Formula	Space group	Case	Theory	Remark	Result	experiment
Al₂In₂N₃Sb	Pmm2, no. 25	-	HSE06	without LO-TO splitting	top optical phonon 729 cm-1	-
BiIn₂SbSe₄Te₂	Cm, no. 8	-	GW (G₀W₀@r2SCAN)	-	theoretical smallest direct gap 0.949 eV	-
rock-salt NaCl	Fm3̄m, no. 225	+2.4% biaxial strain in the (110) plane, other dimensions held	rSCAN	-	energy relative to the unstrained cell 2.496 meV/atom; mean in-plane stress, positive in tension 1.162 GPa	-
Al₂Y₆N	Fm3̄m, no. 225	-	SCAN+rVV10	-	volume 24.4 Å³/atom	-
Al₃Ga₂N₃P₂	R3m, no. 160	at 7.5 GPa	WC	-	density of states within about 0.2 eV of the Fermi level 0.107 states/eV per atom	-
CuCdY₂	P4/mmm, no. 123	-	PBEsol	-	bulk modulus 70 GPa	-
Zr₂YB₆	P6/mmm, no. 191	-	r²SCAN	-	volume 10.8 Å³/atom	-
Pt2AgCu3	P4/mmm	-	MACE-MPA-0 (machine-learned potential)	-	bulk modulus 144 GPa	-
Pt₂CsSe₃	R3̄m, no. 166	-	HSE06	-	theoretical band gap 1.78 eV	-
GeSi₅	I4̄m2, no. 119	-	QSGW	-	theoretical smallest direct gap 1.294 eV	-
ilmenite-type calcium tin oxide	-	+1% biaxial strain in the (0001) plane	r²SCAN	-	volume 13.5 Å³/atom	unstrained CaSnO3 (R-3): volume 13.29 Å³/atom (diffraction)
SrCoCu2O4	P4/mmm	-	mTASK	-	density of states within about 0.2 eV of the Fermi level 0.420 states/eV per atom; spin polarisation near the Fermi level -37.84 %; largest spin moment on one atom 2.803 μB	-